Calculated properties

AlGaInAs₃ (Pmm2), uniaxial strain ∥ [001]: +0.75% / PET-MAD-S 1.6+D3(BJ) (machine-learned potential) / V/N 24.3 A^3/atom
Nb₂VTaO₁₀ (Cm) / PET-OMAD-S (machine-learned potential) / V/N 13.2 A^3/atom
ordered W₀.₇₅Mo₀.₂₅S₂ (Pmm2) / PET-MAD-S 1.6+D3(BJ) (machine-learned potential) / V/N 17.9 A^3/atom
InGaSiGeO₇ (P1) / r2SCAN meta-GGA / V/N 11.4 A^3/atom
SnMgS₂ (P4/mmm) / GGA-PBE / V/N 21.8 A^3/atom
ZnN₂H₄Te (P2₁) / GGA-PBEsol / V/N 12.8 A^3/atom [expt.: volume = 13.15 Å³/atom (293 K, diffraction)]
gallium(III) nitride (GaN) (P6₃/mmc) / rev-vdW-DF2 / V/N 15.8 A^3/atom [expt.: GaN (P63mc): volume = 11.52 Å³/atom (diffraction)]
zinc blende ZnSe (F-43m), +1% (111) biaxial strain / WC / V/N 22.6 A^3/atom [expt.: unstrained ZnSe (F-43m): volume = 22.55 Å³/atom (diffraction)]
BiCr₃Ag₂O₈ (R-3m) / PBE+U / V/N 12.9 A^3/atom
ordered AlP₀.₅As₀.₅ (Pmn2₁) / PET-OMat-S (machine-learned potential) / V/N 22.1 A^3/atom
LaTiO3 (I4/mcm) / vdW-DF / V/N 12.8 A^3/atom [expt.: LaTiO3 (Pm-3m): volume = 12.05 Å³/atom (diffraction)]
B4 magnesium selenide / PET-OMat-S (machine-learned potential) / V/N 27.0 A^3/atom
ordered Ba₀.₅Sr₀.₅Zr₀.₅Ti₀.₅O₃ (Pmm2), +3% (001) biaxial strain / GGA-PBEsol / V/N 13.9 A^3/atom
rhombohedral LaGaO3 (R-3c), +0.75% biaxial strain in the (0001) plane / MACE-MPA-0 (machine-learned potential) / V/N 12.2 A^3/atom [expt.: unstrained LaGaO3 (R-3c): volume = 11.91 Å³/atom (diffraction)]
ordered Mg₀.₂₅Zn₀.₇₅O (P3m1) / MACE-MPA-0 (machine-learned potential) / V/N 12.3 A^3/atom
TiTaHf₂O₈ (Pmm2) / DFT-LDA / V/N 10.2 A^3/atom